Simulation summary

KY2F7 (space group Cmmm, orthorhombic), fixed KSc2F7 cell / HSE06 hybrid DFT / computed direct band gap 8.469 eV
MgHfF6 (space group Fm-3m, cubic) / DFT (PBEsol) / volume 16 Å³/atom
ordered Mg0.5Cd0.5O (space group R3m, rhombohedral) / r2SCAN meta-GGA / me* 0.24 m_e
MgCdZnO3 (space group P3m1, trigonal), +1.5% uniaxial deformation along [1-100], cell otherwise fixed / r²SCAN-L / total energy per atom referenced to zero strain 1.308 meV atom⁻¹ / stress along the uniaxial loading direction (positive for tension) 2.464 GPa
Y2ScInN4 (space group P4/mmm), +3% biaxial strain in the (001) plane / MACE-MPA-0 (machine-learned potential) / lowest q = 0 optical phonon frequency ν_opt (minus sign if imaginary) -195.0 cm⁻¹
SrAgSCl (space group P4/nmm, tetragonal), -2.4% strain applied along the [001] axis / DFT (PBEsol) (remark: doubtful) / static relative permittivity 25
TiRu2 (space group Fd-3m, cubic), fixed TiCo2 cell / LDA (VWN) / electronic density of states near the Fermi level (within about 0.2 eV) 0.966 states/eV per atom
Cs4Br2IClF4 (space group Amm2) / PET-MAD-S 1.6 (machine-learned potential) / formation energy per atom -2.1 eV per atom
C9Si (space group R3m, rhombohedral) / GFN1-xTB (tight binding) (remark: without LO-TO splitting) / highest Γ-point phonon frequency 1287 cm⁻¹
gallium antimonate (GaSbO4) (space group F-43m, cubic) / DFT (PBEsol) / Voigt-Reuss-Hill Poisson ratio ν_VRH 0.398 / longitudinal wave speed cL in a polycrystal 6.357 km s⁻¹ / transverse wave speed cT in a polycrystalline solid 2.612 km s⁻¹ / θD from elastic constants 301.2 K
inverse spinel cadmium stannate (space group Imma, orthorhombic) / rev-vdW-DF2 / volume 15 Å³/atom; vs measured: Cd2SnO4 (Pbam): volume = 12.51 Å³/atom (diffraction)
rutile tin dioxide, -1.5% strain applied along the [110] axis / PET-OMAD-S (machine-learned potential) / total energy per atom referenced to zero strain 2.771 meV atom⁻¹ / stress along the uniaxial loading direction (positive for tension) -4.965 GPa
CrB-type YGe (space group Cmcm) / HSEsol / volume 22 Å³/atom
HfTaNbC3 (space group P4mm) / DFT (PBEsol) / electronic density of states near the Fermi level (within about 0.4 eV) 0.299 states/eV per atom / arithmetic mean of the Voigt and Reuss shear moduli 212.9 GPa / VRH Young's modulus 517.3 GPa / elastic modulus C11 572.1 GPa / elastic modulus C12 218.7 GPa / elastic modulus C13 116.3 GPa
Zr2TiS3H3I3 (space group Cm) / rev-vdW-DF2 / volume 19 Å³/atom
NaBiSn2O6 (space group Imm2, orthorhombic) / sX-LDA / computed direct band gap 4.194 eV
ScBiS2 (space group C2/c, monoclinic), -1.6% strain applied along the [010] axis / r2SCAN meta-GGA / volume 25 Å³/atom
Ti (space group P6/mmm) / r2SCAN meta-GGA (remark: without LO-TO splitting) / highest Γ-point phonon frequency 235 cm⁻¹
CsP3 (space group I4/mcm, tetragonal) / DFT (PBEsol) (remark: doubtful) / mean electronic dielectric constant ε∞ 5.280 / long-wavelength index of refraction (isotropic average) 2.298
MgPb2Se3 (space group P-3m1, trigonal), +1.2% biaxial strain parallel to (0001) / PET-OMat-S (machine-learned potential) / volume 27 Å³/atom
SrCaNCl (space group R-3m) / r2SCAN meta-GGA / volume 21 Å³/atom
Ag2PtCuAl2 (space group C2, monoclinic), fixed Ir2PtCuAl2 cell / HSE03+SOC / computed E_gap 0.0 eV
InGa2P2As (space group I-4m2, tetragonal), at p = 1.5 GPa / DD-RSH-CAM / computed direct band gap 1.650 eV
potassium hexafluorotantalate (KTaF6) (space group Fm-3m, cubic) / N12-SX / computed direct band gap 8.914 eV